DFT results

At the HSE06 level, the (10-10) surface of MgPb3S2Se2 in R-3m (5.9 Å film) shows a calculated band gap of 1.42 eV.
According to HISS, Cu4Al3 in R3m has a calculated band gap of 0.00 eV. Measurements on Cu4Al3 (monoclinic) find a band gap of 0 eV (metallic, no gap).
At the r²SCAN+rVV10 level, the monoclinic Fe7Ga3(110) surface in C2/m, #12 (10.5 Å thin film) shows a calculated band gap of 0.00 eV.
According to HSE06, the monoclinic TaV5C6(010) surface in C2/m, #12 (8.9 Å thin film) has a calculated band gap of 0.00 eV.
According to PBEsol, the tetragonal U2RhC2(001) surface in I4/mmm, #139 (18.5 Å thin film) has a calculated band gap of 0.00 eV. In the lab, bulk U2RhC2 (I4/mmm) shows a band gap of 0 eV (a metal, no gap).
At the rMS-RPBEl level, the (010) surface of MgV2Se4 in C2/m (5.1 Å film) shows a calculated band gap of 0.00 eV.
According to r2SCAN, monoclinic Sr2Sn2SeS3 in Cm, #8 has a calculated band gap of 0.46 eV.
According to PBEsol, tetragonal Ta8Ag in I4/mmm, #139 has a calculated band gap of 0.00 eV.